DFT results

## tantalum pentoxide in Pmm2
DFT (r2SCAN) results
atomic volume: 12 Å³/atom
experiment: Ta2O5 (Pmmm): volume = 12.73 Å³/atom (diffraction)

## W2NbTaS8 in P-6m2
rev-vdW-DF2 results
E_form: -1.1 eV per atom

## Al7Pt3MoW in P312
DFT (r2SCAN) results
remark: doubtful: it includes the strain energy of another functional's geometry
E_form: -0.4 eV per atom

## Ga2AlAs3 in I-4m2
AM05 results
longitudinal wave velocity of the polycrystalline aggregate: 5.133 km/s
isotropic aggregate VS: 2.991 km/s
elastic Debye temperature θD: 348.0 K

## Cr3VB3C in Amm2, (001) biaxial strain, ε = -0.8%
DFT (PBEsol) results
atomic volume: 8 Å³/atom

## WMoCo2Al4 in Pmm2
DFT (PBE) results
remark: not the ground state
magnetic moment per atom: 0.1 μ_B/atom

## Ni3Ta2Ti in P-3
DFT (PBE) results
magnetic moment per atom: 0.0 μ_B/atom

## manganese sulfide in R-3m, (0001) biaxial strain, ε = -2.25%
PET-OMat-S (machine-learned potential) results
ω_max(Γ) of the simulation cell: 282.0 cm-1